{"compound": "AcAg2BSe2S2", "space_group": "C2, No. 5", "method": "DFT (PBEsol)", "V/N [Å^3/atom]": 20.7}
{"compound": "Cs2WO2S2", "space_group": "C2/c, No. 15", "method": "r2SCAN meta-GGA", "V/N [Å^3/atom]": 29.3}
{"compound": "HfSn4S6Se4", "space_group": "P3m1, No. 156", "system": "+1.5% biaxial strain in the (0001) plane", "method": "r2SCAN+D3(BJ)", "V/N [Å^3/atom]": 24.5}
{"compound": "MnNb", "space_group": "Pm-3m, No. 221", "method": "mBEEF", "V/N [Å^3/atom]": 13.8}
{"compound": "Nb2FeZn3", "space_group": "R-3m, No. 166", "method": "MACE-MPA-0 (machine-learned potential)", "V/N [Å^3/atom]": 14.8}
{"compound": "Cd2Pb2P3Sb", "space_group": "C2, No. 5", "method": "HSE06 hybrid DFT", "V/N [Å^3/atom]": 29.1}
{"compound": "Ga3AlN2Sb2", "space_group": "Cmm2", "method": "PET-OMat-S (machine-learned potential)", "V/N [Å^3/atom]": 19.2}
{"compound": "montroydite (HgO)", "method": "HSE06+D3", "V/N [Å^3/atom]": 17.2, "expt.": "volume 16.07 Å³/atom (diffraction)"}
{"compound": "SiSn", "space_group": "P-6m2", "system": "-1% biaxial strain in the (0001) plane", "method": "DFT (PBEsol)", "V/N [Å^3/atom]": 26.4}
{"compound": "Hf2GaO", "space_group": "R3m, No. 160", "method": "r2SCAN+D3(BJ)-ATM", "V/N [Å^3/atom]": 15.2}
{"compound": "Hg4SSe2Te", "space_group": "Pmm2, No. 25", "method": "PBEsol+U", "V/N [Å^3/atom]": 29.4}
{"compound": "AgInTe2O8", "space_group": "C2/m, No. 12", "system": "-1.5% biaxial strain in the (001) plane", "method": "r2SCANh", "V/N [Å^3/atom]": 15.6}